DFT results

TaTiSi (space group P4/nmm, No. 129) by PBEsol -> formation enthalpy -0.55 eV/atom
BaPbLu4O8 (space group Amm2), +3% biaxial strain in the (001) plane by HSE06 -> theoretical VBM–CBM gap 4.16 eV
SnSTe (space group F-43m, No. 216) by PET-OMat-S (machine-learned potential) -> formation enthalpy -0.25 eV/atom
Mo6B2Ge (space group P312, No. 149) by PET-MAD-S 1.6 (machine-learned potential) -> v_t (polycrystal) 3.042 km/s, Debye temperature Θ_D from the average sound velocity 416.3 K
wurtzite InP by PET-OMAD-S (machine-learned potential) -> V/N 25.4 Å3/atom [lab value: InP (F-43m): volume 25.27 Å³/atom (diffraction)]
SbCoF6 (space group R-3) by HSE06 -> net magnetization 0.25 μB/atom
AlPtRuTi (space group F-43m, No. 216) by LDA -> average DOS within approximately ±0.2 eV of the Fermi level 0.938 states/eV per atom, average Fermi velocity 2.539 10⁵ m/s
Ga6PAs2Sb3 (space group P3m1) by r²SCAN+D4 -> V/N 25.0 Å3/atom
SnZr2Mg (space group P4/mmm, No. 123) by PET-MAD-S 1.6 (machine-learned potential) -> Hill-averaged shear modulus G_H 39.43 GPa, Hill-averaged Young's modulus 102.6 GPa, elastic stiffness c11 120.2 GPa, elastic stiffness c12 70.53 GPa, elastic stiffness c13 70.29 GPa, elastic stiffness c33 111.2 GPa
Ni2Ir2WMo3 (space group Fmm2, No. 42) by optPBE-vdW -> V/N 14.4 Å3/atom
ilmenite-type VCuO3 (space group R-3, No. 148) by r2SCAN -> formation enthalpy -1.92 eV/atom
BiInCd2O6 (space group R3, No. 146) by PBEsol -> V/N 13.3 Å3/atom
Ga2ZnMgSr (space group I-4m2, No. 119), biaxially strained by +1.5% in the (110) plane, cell otherwise fixed by PET-MAD-S 1.6 (machine-learned potential) -> wavenumber of the lowest-lying optical phonon at the Brillouin zone centre (negative if imaginary) 89.60 cm-1
Zr3N4 (space group R-3m, No. 166) by PBEsol -> V/N 12.0 Å3/atom [lab value: Zr3N4 (I-43d): volume 10.94 Å³/atom (diffraction)]
AlGa4AgS8 (space group P-42m, No. 111) by SevenNet-l3i5+D3(BJ) (machine-learned potential) -> elastic stiffness c44 22.55 GPa, Poisson's ratio ν_H in the Hill approximation 0.283, polycrystalline longitudinal sound velocity 4.319 km/s, v_t (polycrystal) 2.374 km/s, Debye temperature Θ_D from the average sound velocity 285.5 K
Pt2Ge (space group I4/mmm, No. 139) by LDA -> average DOS within approximately ±0.2 eV of the Fermi level 0.271 states/eV per atom, average Fermi velocity 10.21 10⁵ m/s
ZnCu2SiSTe3 (space group Cm, No. 8) by PBEsol (remark: doubtful: the gap is so narrow that the bands may be inverted) -> average electron effective mass 0.21 m₀
PdKCsCl4 (space group Pmmm, No. 47) by BEEF-vdW -> Debye temperature Θ_D from the average sound velocity 146.5 K
AlMg2NaS4 (space group I-42m, No. 121) by PBEsol -> wavenumber of the lowest-lying optical phonon at the Brillouin zone centre (negative if imaginary) 106.3 cm-1, average high-frequency dielectric constant 4.123, isotropic average of the lattice thermal conductivity tensor at 300 K 5.226 W/(m K), κ_ph(300 K) perpendicular to the c axis 5.387 W/(m K), lattice thermal conductivity parallel to c (300 K) 4.903 W/(m K), isotopically pure lattice thermal conductivity κ_pure at 300 K, averaged over x, y and z 5.264 W/(m K)
Al3ZnSc2 (space group R-3m, No. 166) by MACE-MPA-0 (machine-learned potential) -> formation enthalpy -0.48 eV/atom
Ag2InAlS2Se2 (space group C2) by PBEsol -> V/N 23.8 Å3/atom
MoKCs2F6 (space group Fm-3m, No. 225) by PBEsol+SOC -> maximum local spin moment 2.505 μ_B, largest orbital moment magnitude on any atom 0.076 μ_B
ZnCsP (space group P6_3/mmc, No. 194) by HSE06 -> theoretical VBM–CBM gap 1.10 eV
VTa2B2 (space group P4/mbm) by HSE06 -> theoretical VBM–CBM gap 0.00 eV
Hg4Zn2S3Se3 (space group P3m1), -2.25% biaxial strain in the (0001) plane by Stillinger-Weber (force field) (remark: without LO-TO splitting) -> highest phonon wavenumber at q = 0 (without LO–TO splitting) 429 cm-1
Cd2GeSiAs4 (space group I-4, No. 82), P = 3 GPa by HSE06 -> theoretical VBM–CBM gap 1.20 eV
Ag5Pd (space group Cmmm, No. 65), biaxially strained by +2.4% in the (100) plane, cell otherwise fixed by EAM (force field) (remark: without LO-TO splitting) -> highest phonon wavenumber at q = 0 (without LO–TO splitting) 161 cm-1
In2Zn2MgO6 (space group R3m, No. 160) by MACE-MPA-0 (machine-learned potential) -> compression modulus 123 GPa
ZnCdSeTe (space group P3m1, No. 156), ε_biax = -3% in the (0001) plane by PET-MAD-S 1.6 (machine-learned potential) -> V/N 27.5 Å3/atom
NbY6O12 (space group R-3, No. 148) by r2SCAN -> formation enthalpy -3.62 eV/atom
Pb3ZnSn2S6 (space group C2/m) by r2SCAN -> orientationally averaged effective hole mass (harmonic average) 0.157 m₀
Sc3SeO2 (space group Immm) by HSE06 -> formation enthalpy -2.24 eV/atom